When CeThN2 (cerium thorium nitride) (#166) is calculated with r2SCAN, the volume is 17.1 Å³ per atom. We ran perturbation theory (r2SCAN) on ordered CuIn0.5Ga0.5Te2 (#82) and found that its electronic permittivity, as AMSET was given it is 11.7. We ran r2SCAN, intrinsic part, bands filled at 300 K on HfTiZnN (hafnium titanium zinc nitride) (#63) and found that its spin Hall conductivity in r2SCAN with the spin along its own flow is 89 ħ/e S/cm and its spin Hall conductivity in r2SCAN is -207 ħ/e S/cm. When Ag3AuTe2 (silver gold telluride) (#214) is calculated with r2SCAN, the volume is 23.9 Å³ per atom. In experiments on it, the volume is 23.37 Å³/atom (diffraction). When HfTiN (hafnium titanium nitride) (#109) is calculated with r2SCAN, at 300 K with vibrations, the volume at 300 K with vibrations by r2SCAN is 14.29 Å³ per atom. We ran r2SCAN on ordered AlSb0.5As0.5 (#122) and found that its formation energy is -0.43 eV per atom. When the Th-Hf-Co compound ThHf2Co9 (#166) (u: 10.0, j: 1.2, double counting: fixed, bands: r2scan, kelvin: 600) is calculated with r2SCAN+DMFT at 600 K with U = 10 eV, J = 1.2 eV and a fixed double counting, paramagnetic, with an assumed rate for phonons, the paramagnet's resistivity at 600 K by DMFT is 91 μΩ cm. When Rb2KAlF6 (rubidium potassium aluminum fluoride) (#225) is calculated with r2SCAN, the electrons' distance to the next band at their edge is 2.20 eV, the holes' least distance to the next band, among the states near their edge is 0.00 eV, the hole mass in the lightest direction is 11.09 mₑ, the hole mass in the heaviest direction is 11.09 mₑ, the distance from the holes' edge to the other spin's is 0.00 eV and the holes' distance to the next band at their edge is 0.00 eV.